Computed values

Compound; Space group; System; Functional; Volume [Å³/atom]; measured
312 MAX phase Ti3C2Ge; -; biaxially strained by -1.6% in the (0001) plane; SevenNet-l3i5 (machine-learned potential); 12; -
rubidium tantalate; R-3; -; HSE06 hybrid DFT; 16; RbTaO3 (C2/m): volume 16.53 Å³/atom (diffraction)
MgZnC2N4; R-3m; 2 + 2 superlattice; PET-OMAD-S (machine-learned potential); 11; -
Au1 La2; Fm-3m; -; r2SCAN meta-GGA; 33; -
scheelite LuNbO4; I41/a; -; HSE06 hybrid DFT; 12; -
Cu1 Mg1 Pd2; P4/mmm; -; DFT (PBEsol); 14; -
Al1 Ca1 Zn1; Imma; -; r2SCAN+SOC; 20; -
Ge2 Ni4 Pd3 Pt1 Si2; I4mm; -; r2SCAN meta-GGA; 13; -